CoNiAl12 (P-1), uniaxial strain ∥ [001]: -1.2% by PBEsol => volume 15 Å^3/atom
RbKNaAgF6 (F-43m) by PBEsol => volume 16 Å^3/atom
BaY2S2 (I4/mmm) by LDA => volume 27 Å^3/atom
Sr2ZrO2Se2 (I4/mmm) by HSE06 => volume 21 Å^3/atom
TiAlMo5 (Fmm2) by HSE06 => volume 15 Å^3/atom
Nb3Al2Mo3 (Immm) by r2SCAN => volume 16 Å^3/atom
FePtP6 (C2/m) by r2SCAN => volume 15 Å^3/atom
Cr8Co (I4/mmm), +4.5% (001) biaxial strain by MACE-MPA-0 (machine-learned potential) => volume 12 Å^3/atom
BaCaAg2As2 (P-3m1), +0.75% uniaxial strain along [11-20] by BEEF-vdW => volume 26 Å^3/atom
HfAgZn2 (Fm-3m) by WC => volume 16 Å^3/atom
Eu4Sb2O (I4/mmm), +2.4% (001) biaxial strain by SevenNet-l3i5 (machine-learned potential) => volume 30 Å^3/atom
AgSbS16F6 (C2/c), under 1.5 GPa pressure by rVV10 => volume 20 Å^3/atom [experimental value: AgSbS16F6 (C2/c) at ambient pressure: volume = 21.92 Å³/atom (diffraction)]